Calculated properties

orthorhombic platinum fluoride PtF4 in Fdd2, no. 43 by G₀W₀@r2SCAN (with r2SCAN's spin-orbit coupling added) → calculated least direct gap by G0W0 with spin-orbit coupling 4.08 eV, calculated excess of the least direct gap over the band gap by G0W0 with spin-orbit coupling 0.02 eV
Y3Si3F2 in Cmcm by r2SCAN+rVV10 → formation energy -2.0 eV per atom
tetragonal BaN3Nd3O in P4/mmm, no. 123 by r2SCAN meta-GGA → formation energy -1.8 eV per atom
BiPO4 in P3221 by r2SCAN meta-GGA → volume 15 Å³ per atom [measured: volume 15.08 Å³/atom (diffraction)]
cubic palladium gold hydride Pd3AuH in Pm-3m, no. 221 by r2SCAN meta-GGA → density 13.28 g/cm³, energy above competing phases 2 meV/atom, cohesive energy 3.70 eV/atom, states at Fermi level 0.63 per eV per atom
orthorhombic Cu2S2SeSi in Imm2, no. 44 by HSE06 hybrid DFT → calculated band gap 1.3 eV
monoclinic Cl5KS in C2, no. 5 by r2SCAN meta-GGA → volume 27 Å³ per atom
arsenopyrite-type RuSbTe by r2SCAN meta-GGA → calculated least direct gap 1.11 eV [measured: band gap 0.5 eV]
rhombohedral sodium dysprosium titanium oxide NaDyTi2O6 in R3, no. 146 by r2SCAN meta-GGA → electronic permittivity 5.21, lowest optical vibration at Γ 143 cm⁻¹, highest vibration at Γ, with the longitudinal shift 826 cm⁻¹, mean frequency of the polar vibrations 202 cm⁻¹
cubic SrAu intermetallic in Fm-3m, no. 225 by r2SCAN meta-GGA → formation energy -0.7 eV per atom
RbCa2Nb3O10 in P4/mmm by r2SCAN meta-GGA → net magnetic moment 0.0 μB per atom
rhombohedral scandium niobium molybdenum carbide Sc2NbMoC4 in R-3m, no. 166 by r2SCAN meta-GGA → formation energy -0.6 eV per atom
Ti3Te in I4/mmm by a learned potential, which relaxed it where DFT didn't → volume, as a learned potential alone relaxes it 17.60 Å³ per atom, formation energy, as a learned potential alone relaxes it -0.270 eV per atom, energy above rivals, as a learned potential alone relaxes it 156 meV per atom
rhombohedral ordered K0.5Na0.5BO2 in R3, no. 146 by r2SCAN meta-GGA → volume 13 Å³ per atom
NaF3 in Pnnm by r2SCAN meta-GGA → formation energy -1.5 eV per atom
Sc2SiCl2 in P-3m1 by HSE06 hybrid DFT → calculated band gap 0.0 eV
cubic strontium osmium mercury hydride SrOsHgH6 in F-43m, no. 216 by r2SCAN+rVV10 → density 8.43 g/cm³, cohesive energy 3.02 eV/atom
tetragonal GeHLaSc in I4/mmm, no. 139 by DFT (PBEsol) → resistivity at 300 K 47 μΩ cm
monoclinic nickel manganese oxide Ni3MnO4 in C2/m, no. 12 by r2SCAN+U → formation energy -1.4 eV per atom
NaCl-type AsPa by PBEsol, at 300 K with vibrations → volume at 300 K with vibrations by PBEsol 23.55 Å³ per atom
orthorhombic lithium bismuth selenide Li5BiSe4 in Immm, no. 71 by r2SCAN+rVV10 → volume 21 Å³ per atom
cubic rhodium telluride RhTe in Fm-3m, no. 225 by r2SCAN meta-GGA → share of sunlight that a flat surface absorbs 24 %, plasmonic quality −ε1/ε2 at 633 nm 0.96, reflectance at 633 nm 70 %, share of daylight that a film 10 nm thick passes 31 %
triclinic lead mercury bromide Pb2HgBr6 in P-1, no. 2 by rev-vdW-DF2 → density 5.94 g/cm³
monoclinic potassium arsenide K5As4 in C2/m, no. 12 by r2SCAN meta-GGA → volume 32 Å³ per atom
cubic CaYPd2 intermetallic in Fm-3m, no. 225 by r2SCAN meta-GGA → formation energy -0.8 eV per atom
orthorhombic zirconium platinum germanide ZrPtGe in Pnma, no. 62 by r2SCAN meta-GGA → density 11.60 g/cm³, energy above competing phases 58 meV/atom, cohesive energy 6.15 eV/atom, states at Fermi level 0.07 per eV per atom
orthorhombic yttrium rhodium silicide Y3Rh2Si3 in Cmcm, no. 63 by r2SCAN+rVV10, from the Fermi surface → mean plasma frequency 2.30 eV
monoclinic CdGaPS in Cc, no. 9 by HSE06 hybrid DFT → calculated band gap 2.1 eV
orthorhombic zirconium molybdenum silicide ZrMoSi in Pnma, no. 62 by r2SCAN meta-GGA → width of the hyperbolic range of photon energy 0.00 eV, chroma C* 3, lightness L* 78, redness a* 0.00, yellowness b* 3, least plasma energy over polarisations 2.66 eV
hexagonal ScCd3 intermetallic in P63/mmc, no. 194 by r2SCAN, for the best-conducting or the mean polarisation → energy of the lowest plasmon for the best-conducting or the mean polarisation 9.60 eV
orthorhombic indium niobium molybdenum sulfide In2NbMoS4 in Pmm2, no. 25 by r2SCAN meta-GGA → width of the hyperbolic range of photon energy 1.01 eV, chroma C* 3, lightness L* 71, redness a* -3, yellowness b* 0.00, least plasma energy over polarisations 0.31 eV
Y2Al in Pnma by r2SCAN, for the best-conducting or the mean polarisation → energy of the lowest plasmon for the best-conducting or the mean polarisation 12.88 eV